Calculated properties

Compound	Space group	System	Theory	Remark	Atomic volume [A^3/atom]	measured
Cd2GeO4	I-42m	-	AM05	-	16.3	Cd2GeO4 (Pnma): volume 13.54 Å³/atom (diffraction)
tetragonal GaSi<sub>3</sub>W<sub>2</sub>	No. 99	-	LDA	-	13.6	-
trigonal Ag<sub>2</sub>Se<sub>2</sub>Sr	No. 164	-	PBEsol	-	23.7	-
rhombohedral CdPb<sub>4</sub>S<sub>4</sub>Se	No. 160	-	r²SCAN	-	25.8	-
hexagonal dinickel germanide (Ni<sub>2</sub>Ge)	No. 194	-1% biaxial strain in the (11-20) plane	PET-OMat-S (machine-learned potential)	-	11.7	-
ZrAl2Si	Cmcm	-	r²SCAN	-	16.6	-
orthorhombic Al<sub>3</sub>As<sub>2</sub>P	No. 44	at 8 GPa	PET-OMat-S (machine-learned potential)	-	20.6	-
cubic Au<sub>7</sub>Fe	No. 225	-	PBEsol	not the ground state	16.6	-
orthorhombic Cd<sub>3</sub>Hg<sub>2</sub>S<sub>4</sub>Te	No. 44	at 2 GPa	N12	-	26.0	-
tetragonal Mo<sub>7</sub>Nb	No. 123	-	PET-OMat-S (machine-learned potential)	-	16.1	-
Nb2Co	I4/mcm	-	optB88-vdW	-	15.6	-
triclinic BaGa<sub>2</sub>Se<sub>6</sub>Si	No. 1	-	r²SCAN	-	26.9	-